DFT results

Within hybrid DFT (HSE06), the (110) surface of Ca3Al2Ge4 (C2/m) (11.5 Å film) is found to have a calculated band-gap energy of 0.0 eV.
Within DFT (r2SCAN), the (1 0 0) Ga3PtSr surface (Cmcm) (6.3 Å thick film) is found to have a calculated band-gap energy of 0.0 eV.
the (1 0 0) Ag2CuInSe4 surface (I-42m) (3.6 Å thick film) was studied in DFT (r2SCAN), where its calculated band-gap energy equals 0.3 eV.
Within DFT-PBEsol, the (0 1 0) orthorhombic zinc germanium nitride surface (6.4 Å thick film) is found to have a calculated band-gap energy of 1.6 eV. In the lab, bulk ZnGeN2 (beta-NaFeO2-type orthorhombic, Pna21) shows a band gap of 3.4 eV (powder, UV-vis diffuse reflectance).
Within hybrid DFT (HSE06), a (101) film of Ga3Zr5 (thickness of about 7 Å, with substitution of the outermost Ga by Al) is found to have a calculated band-gap energy of 0.0 eV.
Within DFT (r2SCAN), Cu2In2Pb3 (P2/m) is found to have a calculated band-gap energy of 0.0 eV.
the (0 1 0) AgCa4CuN2 surface (Amm2) (3.5 Å thick film) was studied in HISS, where its calculated band-gap energy equals 0.6 eV.
Within SOGGA11, Sr4N2FBr (C2/m) is found to have a calculated band-gap energy of 2.5 eV.
the (10-11) Bi2CaZn2 surface (P-3m1) (7.0 Å thick film) was studied in vdW-DF3-opt1, where its calculated band-gap energy equals 0.2 eV.
Within hybrid DFT (HSE06), the (1 1 0) PdTiZn2 surface (F-43m) (6.5 Å thick film) is found to have a calculated band-gap energy of 0.0 eV.
the (11-20) LaMgPd2 surface (R-3m) (9.0 Å thick film) was studied in r²SCAN+rVV10, where its calculated band-gap energy equals 0.0 eV.
Within v2-sregTM, the (0001) PdPt3 surface (P6_3/mmc) (9.3 Å thick film) is found to have a calculated band-gap energy of 0.0 eV.
Within hybrid DFT (HSE06), CuOSeY (P4/nmm) is found to have a calculated band-gap energy of 2.4 eV. In experiments on it, the optical gap is 2.58 eV (polycrystal, bulk sample).
NV8 (P4_2/mnm) was studied in hybrid DFT (HSE06), where its calculated band-gap energy equals 0.0 eV.
Within HISS, the (1 0 0) CuGaPt2Sr surface (I-4m2) (6.3 Å thick film) is found to have a calculated band-gap energy of 0.0 eV.
the (1 0 0) AlGa2In2Sb5 surface (I-4m2) (8.9 Å thick film) was studied in hybrid DFT (HSE06), where its calculated band-gap energy equals 1.2 eV.
Within hybrid DFT (HSE06), BaIrZr (P4/nmm) is found to have a calculated band-gap energy of 0.0 eV.
CsCuCoS2 (I-4m2) was studied in DFT-PBEsol, where its calculated band-gap energy equals 0.0 eV.
Within hybrid DFT (HSE06), the (1 0 0) HfNiRuSi2 surface (I-4m2) (7.6 Å thick film) is found to have a calculated band-gap energy of 0.0 eV.
the (0 0 1) Gd2O5Zr surface (Cmcm) (16.3 Å thick film) was studied in DFT (r2SCAN), where its calculated band-gap energy equals 3.1 eV.
Within DFT (r2SCAN), KSScSe (C2/m) is found to have a calculated band-gap energy of 1.9 eV.
CuPt-ordered GaInSb2 was studied in DFT-PBEsol, where its calculated band-gap energy equals 0.0 eV. When Ga0.5In0.5Sb (alloy, F-43m) is measured, the band gap is 0.43 eV.
Within SOGGA, the (1 1 0) half-Heusler PtSbYb surface (4.6 Å thick film) (remark: 4f levels left out) is found to have a calculated band-gap energy of 0.0 eV.
Within DFT (LDA), Al3As2InSb2 (P1) is found to have a calculated band-gap energy of 0.4 eV.